Computed values

1. Ti3P-type Nb3Si (P42/n): DFT (PBEsol) ΔHf -0.5 eV per atom
2. tetragonal ZrGeN₂ (P4/mmm): DFT (PBEsol) ΔHf -0.6 eV per atom
3. CdZnS2 (P3m1): PBE+D3(BJ) ΔHf -0.8 eV per atom
4. tetragonal perovskite SZO: PW91 (remark: doubtful: it includes the strain energy of another functional's geometry) ΔHf -3.5 eV per atom [experiment: SrZrO3 (orthorhombic perovskite, Pnma): formation enthalpy -1768 kJ/mol, or -3.664 eV/atom (powder, 298.15 K, emf third-law analysis combined with binary oxide data)]
5. beta-tridymite SiO2 (P63/mmc), +1.6% biaxial strain in the (10-10) plane: HSE06@PBE theoretical Eg (direct) 7.082 eV [experiment: unstrained SiO2 (P42/mnm): optical gap 8.75 eV (single crystal, 290 K, optical absorption threshold)]
6. InGaNSb (Pmm2): PET-OMat-S (machine-learned potential) (remark: without LO-TO splitting) highest-frequency Γ mode without LO–TO splitting 526 cm⁻¹
7. cubic Ca₂AuN (Fm3̄m): DFT (PBEsol) (remark: without LO-TO splitting) highest-frequency Γ mode without LO–TO splitting 219 cm⁻¹
8. rhombohedral HfFe₃ (R3̄m): r²SCAN+rVV10 density of states within about 0.4 eV of the Fermi energy 0.877 states/eV per atom, spin polarisation of the electronic states near the Fermi level -56.04 %, maximum spin magnetic moment on a single atom 2.467 Bohr magnetons